{"formula": "In2IrSr", "sg": "Cmcm", "case": "(001) surface plane, 8.0 Å thick layer", "xc": "HSE06", "calculated electronic band gap [eV]": 0.00}
{"formula": "Ag2CuSnSe4", "sg": "I-42m", "case": "(100) surface, 5.7 Å film", "xc": "BEEF-vdW", "calculated electronic band gap [eV]": 0.00}
{"formula": "rock-salt thorium monocarbide", "sg": "Fm-3m", "case": "(001) surface plane, 10.6 Å thick layer", "xc": "r2SCAN+SOC", "calculated electronic band gap [eV]": 0.00, "measured": "bulk ThC (Fm-3m): band gap = 0 eV (a metal, no gap)"}
{"formula": "tungstenite (tungsten disulfide)", "sg": "P6_3/mmc", "case": "2D slab, 4 monolayers", "xc": "r2SCAN+D3(BJ)", "calculated electronic band gap [eV]": 1.28, "measured": "WS2 (2H monolayer, P63/mmc): optical gap = 1.95 eV (monolayer, film, 280 K, photoluminescence)"}
{"formula": "trinickel phosphide (Ni3P)", "case": "slab cut parallel to the (001) plane, thickness ≈ 10 Å, Cu substituted for the outermost Ni", "xc": "HSE06", "calculated electronic band gap [eV]": 0.00}
{"formula": "Li2HfCl6", "sg": "R-3", "case": "sheet, 1 layer", "xc": "HISS", "calculated electronic band gap [eV]": 6.43}
{"formula": "CaCu2Ga4Y", "sg": "Amm2", "case": "(110) surface plane, 3.6 Å thick layer", "xc": "r2SCAN", "calculated electronic band gap [eV]": 0.00}
{"formula": "Cu2Pt2Y", "sg": "I4/mmm", "xc": "r2SCAN+SOC", "calculated electronic band gap [eV]": 0.00}
{"formula": "Al2NiTi", "sg": "P3m1", "case": "(11-20) surface plane, 9.8 Å thick layer", "xc": "BEEF-vdW", "calculated electronic band gap [eV]": 0.00}
{"formula": "Ba3SiS2O3", "sg": "R3m", "xc": "PBEsol", "calculated electronic band gap [eV]": 2.87}
{"formula": "BiCu3Sn2", "sg": "P6_3/mmc", "case": "(10-10) surface plane, 10.9 Å thick layer", "xc": "HSE06", "calculated electronic band gap [eV]": 0.00}
{"formula": "BrRhTe", "sg": "P2_1/m", "case": "2D slab, 1 layer thick", "xc": "HSE12s", "calculated electronic band gap [eV]": 1.31}
{"formula": "delafossite copper gallium oxide", "sg": "R-3m", "case": "(10-10) surface plane, 6.0 Å thick layer", "xc": "r2SCAN+D4", "calculated electronic band gap [eV]": 0.00, "measured": "bulk CuGaO2 (R-3m): band gap = 2.55 eV (powder, optical absorption)"}
{"formula": "HfTe", "sg": "P4/nmm", "case": "2D slab, 2 monolayers", "xc": "HSE06+D3(BJ)", "calculated electronic band gap [eV]": 0.00}
{"formula": "Ti3Ru2NiGa2Al", "sg": "Amm2", "xc": "PBEsol", "calculated electronic band gap [eV]": 0.00}
{"formula": "zinc oxide (ZnO)", "sg": "Pnma", "xc": "HSE06", "calculated electronic band gap [eV]": 2.54, "measured": "ZnO (P63mc): band gap = 3.37 eV (300 K)"}
{"formula": "In5Sr", "sg": "Cmmm", "xc": "PBEsol", "calculated electronic band gap [eV]": 0.00}
{"formula": "AlCoCu5", "sg": "I4mm", "case": "(100) surface plane, 6.5 Å thick layer", "xc": "r2SCAN", "calculated electronic band gap [eV]": 0.00}
{"formula": "TiMoAl2", "sg": "Imm2", "case": "(010) surface, 12.6 Å film", "xc": "PBEsol", "calculated electronic band gap [eV]": 0.00}
{"formula": "PtTa5", "sg": "C2/m", "case": "(110) surface plane, 12.7 Å thick layer", "xc": "HSE06", "calculated electronic band gap [eV]": 0.00}
{"formula": "GeScTb", "sg": "I4/mmm", "xc": "r2SCAN", "calculated electronic band gap [eV]": 0.00}
{"formula": "lead cyanamide (PbCN2)", "sg": "Pnma", "case": "2D slab, 1 layer thick", "xc": "HSE06", "calculated electronic band gap [eV]": 3.04}
{"formula": "SeTeY2", "sg": "P4mm", "case": "(110) surface plane, 8.7 Å thick layer", "xc": "HSE06", "calculated electronic band gap [eV]": 0.00}
{"formula": "Al3Fe4", "case": "slab cut parallel to the (001) plane, slab thickness ca. 10 Å, Miller indices {100} in the underlying cubic lattice, Ga substitution at the outermost Al positions", "xc": "HISS", "calculated electronic band gap [eV]": 0.00}